DFT results

[r2SCAN meta-GGA] vacancy-ordered double perovskite Cs2TeCl6: volume = 33 A^3/atom [measured: volume 31.69 Å³/atom (diffraction)]
[rev-vdW-DF2] NbMo3Se7Te (space group P1, triclinic), Al-on-Mo substitution (AlMo) (next to 5 Se and 1 Te), sublattice concentration 1/6 (remark: doubtful: it includes the strain energy of another functional's geometry): substitutional energy = 2.0 eV
[DFT-LDA] orthorhombic AgCNS (space group Pnnm), Bi substituting for Ag, 1 in 8 (remark: doubtful: it includes the strain energy of another functional's geometry): substitutional energy = 1.6 eV
[r2SCAN meta-GGA] cubic SmH2, (111) face, 9.4 Å thick: net spin moment = 2.0 μB per atom
[r2SCAN meta-GGA] YFeIrSi2 (space group I-4m2, tetragonal), (100) face, 4.0 Å thick: density of states within about 0.2 eV of the Fermi energy = 0.616 states/eV per atom, electron spin polarization in an energy window around EF = -13.28 %, max. atomic spin moment ms = 2.848 Bohr magnetons
[DFT (PBEsol)] Na2UO4 (space group Pbam, orthorhombic), Ca-on-Na substitution (CaNa), sublattice concentration 1/8: net spin magnetization integrated over the cell = 1 Bohr magnetons, max. atomic spin moment ms = 0.215 Bohr magnetons
[rev-vdW-DF2+U] rutile CrO2 (space group P4_2/mnm, tetragonal), (100) face, 6.6 Å thick: work function Φ = 7.0 eV
[HSE06 hybrid DFT] SrNi2Al9 (space group P6/mmm, hexagonal), Pd-on-Ni substitution (PdNi), sublattice concentration 1/12: substitutional energy = -0.2 eV
[HSE06 hybrid DFT] HfTi2V2N5 (space group I4/mmm), (110) surface, 6.3 Å film: computed energy gap = 0.0 eV
[DFT (PBEsol)] La3FeC3 (space group Cmcm), (110) surface, 13.4 Å film: net spin moment = 0.1 μB per atom
[DFT (PBEsol)] SrRhF6 (space group R-3m, rhombohedral), neutral F vacancy (VF), supercell of 24 atoms: density of states within about 0.4 eV of the Fermi energy = 0.640 states/eV per atom, electron spin polarization in an energy window around EF = -42.84 %, net spin magnetization integrated over the cell = 2 Bohr magnetons, max. atomic spin moment ms = 0.489 Bohr magnetons
[HSE06 hybrid DFT] BaCuBSe3 (space group C2/m), (001) surface, 14.1 Å film: E_vac − E_CBM = 3.1 eV